First-principles data

| Crystal | Space group | Case | observed | Theory | Calculated min. direct gap [eV] |
|---|---|---|---|---|---|
| rosiaite-type O$_6$Sb$_2$Sr | - | (11-20)-oriented surface, thickness t = 5.4 Å | - | HSE06 | 3.856 |
| GaP | - | (110)-oriented surface, thickness t = 3.9 Å | bulk GaP (F-43m): smallest direct gap 2.88 eV (0 K) | PBEsol | 1.993 |
| O$_5$TaV | #31 | (100)-oriented surface, thickness t = 3.8 Å | - | HSEsol | 3.714 |
| ordered SnSe$_{0.25}$S$_{0.75}$ | #6 | 2D sheet, 1 layer thick | SnSe0.25S0.75 (alloy, orthorhombic, Pnma): smallest direct gap 1.2 eV (film, UV-Vis transmission) | PBE | 1.149 |
| Al$_2$GaP$_3$ | #44 | (010)-oriented surface, thickness t = 17.5 Å | - | PBE0@PBE | 3.093 |
| HgO$_4$S | #31 | (100)-oriented surface, thickness t = 9.8 Å | - | HSEsol | 3.536 |
| ordered Ga$_{0.25}$Al$_{0.75}$As | #8 | (010)-oriented surface, thickness t = 4.0 Å | bulk Ga0.25Al0.75As (alloy, F-43m): smallest direct gap 2.42 eV (300 K, Schottky barrier photoresponse) | r2SCAN | 2.333 |
| BN | Fmm2 | - | BN (hexagonal (layered), P63/mmc): smallest direct gap 6.42 eV (film, 300 K, photocurrent excitation spectroscopy) | HSE06@PBE | 5.901 |
| BeCdSe$_3$Zn | #156 | (11-20)-oriented surface, thickness t = 7.9 Å | - | PBEsol+D3(BJ) | 1.922 |
| wurtzite AsGa | #186 | (11-20)-oriented surface, thickness t = 4.0 Å | bulk AsGa (cubic, F-43m): band gap 1.42 eV (direct) | HSE06@PBE | 2.411 |
| AlGaO3 | R3c | - | AlGaO3 (alloy, R-3c): band gap 6.45 eV (film, XPS energy-loss onset) | WC | 3.980 |
| ordered SnPtS$_{3.5}$Se$_{0.5}$ | #8 | 2D sheet, 2-layer stack | - | r²SCAN+D3(BJ) | 1.733 |
| ordered Mg$_{0.25}$Zn$_{0.75}$O | #160 | - | Mg0.25Zn0.75O (alloy, wurtzite, P63mc): band gap 3.8 eV (film, 300 K, optical absorption) | HSEsol | 2.707 |
| ordered Ga$_{0.2}$Al$_{0.8}$As | #82 | (100)-oriented surface, thickness t = 13.5 Å | - | HSE06 | 1.136 |
| alpha-HgI$_2$ | #137 | 2D sheet, 2-layer stack | bulk HgI2 (red tetragonal, P42/nmc): band gap 2.1 eV (300 K) | HSE06@PBE | 2.428 |
| ZrSn2S3Se3 | Cm | sheet, 2 layers | - | r²SCAN+D3(BJ) | 1.047 |